YScMn$_{2}$CSi$_{2}$ (space group Cm, monoclinic) by PET-OMat-S (machine-learned potential) -> bulk elastic modulus 125 GPa
Ca$_{2}$Ga$_{2}$O$_{5}$ (space group Ima2, orthorhombic), C$_{O}$ (4-fold site), 1 in 20 by DFT-r2SCAN -> substitutional energy 7.99 eV
Rb$_{2}$LiCrBr$_{6}$ (space group P$\bar{3}$m1, No. 164), K substitutional on Rb, substitution level 1/6 by DFT-r2SCAN -> cell length a 7.386 angstrom, c 6.406 angstrom, average bond length at the dopant site (9 nearest neighbors) 3.606 angstrom, ΔV/V (per-atom volumes) -0.324 %
(1 0 0)-oriented MgAg$_{2}$SiTe$_{4}$ surface (space group I$\bar{4}$2m, tetragonal), 9.4 Å film by DFT-r2SCAN (remark: doubtful: the cells may differ in a second way, such as a distortion that only some of them made, so their differences needn't come from the stated change) -> conduction band minimum below the vacuum level 4.53 eV
Li$_{2}$Bi$_{2}$SeS (space group Pm, monoclinic) by PET-OMAD-S+D3(BJ) (machine-learned potential) -> volume 22.8 Å3/atom
L12 YPd$_{3}$ (space group Pm$\bar{3}$m, cubic) by DFT-PBEsol -> volume 16.7 Å3/atom; vs experiment: volume 16.83 Å³/atom (diffraction)
In$_{6}$GaSb$_{7}$ (space group C2/m, monoclinic) by DFT-r2SCAN -> DOS within ~0.4 eV of E$_{F}$ 0.557 states/eV per atom
(1 0 0)-oriented YNbSi surface (space group I4/mmm, tetragonal), 3.9 Å film by DFT-HSE06 (remark: doubtful: it includes the strain energy of another functional's geometry) -> surface energy per unit area 1.84 J/m^2
ScCuSnS$_{3}$ (space group Cmc2$_{1}$, orthorhombic), Cl$_{S}$ (next to 1 Cu, 2 Sc and 1 Sn), 16.7% Cl by DFT-HSE06 -> computed HOMO-LUMO gap 0.000 eV
(1 1 0)-oriented RhAl$_{8}$ surface (space group I4/mmm, tetragonal), 11.9 Å film by DFT-PBEsol -> electron work function 4.60 eV
(1 0 1)-oriented MgY$_{5}$Sc$_{4}$ surface (space group P4/mmm, tetragonal), 10.2 Å film by DFT-r2SCAN -> DOS within ~0.2 eV of E$_{F}$ 1.621 states/eV per atom
Sr$_{8}$BiSb$_{5}$ (space group I$\bar{4}$, tetragonal), Sb$_{Sr}^{0}$ (site 1 of 2), 28-atom cell by r²SCAN+SOC -> DOS within ~0.4 eV of E$_{F}$ 0.500 states/eV per atom